Experimentally, NpB2 (P6/mmm) has a volume of 11.49 Å³/atom (diffraction). We ran AM05 on NpB2 [P6/mmm] and found that its mean atomic volume is 10.3 A^3/atom.
We ran PET-MAD-S 1.6+D3(BJ) (machine-learned potential) on N [No. 4] (pressure: 3 GPa) (remark: doubtful) and found that its mean atomic volume is 15.6 A^3/atom.